Computed values

Be3SeS2 (space group P3m1) by HSE06 → calculated electronic band gap 3.44 eV
Lu2CCl2 (space group P-3m1, #164) by HSE06 → calculated electronic band gap 1.77 eV
BaAu2GeSe4 (space group I222) by HSE06 → calculated electronic band gap 1.04 eV
HgSi2H6 (space group Pnnm, #58) by r2SCAN+D4 → calculated electronic band gap 3.09 eV
Li4NbS2Cl3 (space group P-6m2, #187), start: r²SCAN by GW (G0W0@r2SCAN) → calculated electronic band gap 1.66 eV
LiPbF3 (space group R3c, #161) by PBE → calculated electronic band gap 4.45 eV
HfPtAl (space group P6_3/mmc, #194) by r2SCAN → calculated electronic band gap 0.00 eV
BiBr (space group C2/m, #12) by HSE06 → calculated electronic band gap 0.83 eV
Cs3LiAg2Bi2 (space group C2/m) by HSE06 with spin-orbit coupling → calculated electronic band gap 1.35 eV
Sr2RuH4 (space group I4/mmm) by r2SCANh → calculated electronic band gap 0.35 eV
Mn2IrPt2Cu3 (space group P4/mmm, #123) by r2SCAN → calculated electronic band gap 0.00 eV
Ag2GeS3 (space group Cmc2_1, #36) by r2SCANh → calculated electronic band gap 1.64 eV [experiment: band gap 1.98 eV (optical absorption edge)]